* Cl3 Cs1 Nb1 (P63/mmc): DFT (r2SCAN) volume per atom 28.4 Å^3/atom
* lead(II) arsenate (C2): DFT-PBE volume per atom 16.6 Å^3/atom [experimental value: Pb3(AsO4)2 (P21/c): volume 15.04 Å³/atom (diffraction)]
* Ag2 Cr1 O6 Re1 (R-3): r²SCAN+U volume per atom 11.1 Å^3/atom
* β-Ag2Te (P21/c): hybrid DFT (HSE06) volume per atom 23.4 Å^3/atom [experimental value: volume 22.56 Å³/atom (297 K, diffraction)]
* rock-salt silver iodide: r²SCAN+rVV10 volume per atom 28.0 Å^3/atom [experimental value: AgI (P6mm): volume 34.45 Å³/atom (diffraction)]
* Ag2 O4 Sr1 (I41/a): DFT-PBEsol volume per atom 13.5 Å^3/atom
* ordered K2Mg0.5Zn0.5Sn (Pmma): DFT (r2SCAN) volume per atom 35.2 Å^3/atom
* B2 Co3 Ta1 (P6/mmm): DFT-PBE volume per atom 9.9 Å^3/atom
* As1 Te2 Ti2 (R-3m): DFT-PBE volume per atom 24.1 Å^3/atom
* Ca2AsCl (R-3m): HSEsol volume per atom 26.0 Å^3/atom
* lanthanum rhodate (Pnma): DFT-PBE volume per atom 12.8 Å^3/atom [experimental value: volume 12.43 Å³/atom (294 K, diffraction)]
* gadolinium oxynitrate (Aem2): r²SCAN+rVV10 volume per atom 12.3 Å^3/atom
* Li5 Mo3 O10 V2 (P-1): r²SCAN+U+rVV10 volume per atom 9.6 Å^3/atom
* 15R-silicon carbide (R3m): DFT-PBE volume per atom 10.8 Å^3/atom [experimental value: SiC (P3m1): volume 10.34 Å³/atom (diffraction)]
* gold cyanide (P6mm): r²SCANh volume per atom 17.7 Å^3/atom
* Au1 Li1 Te4 (P2/c): r²SCAN+rVV10 volume per atom 28.9 Å^3/atom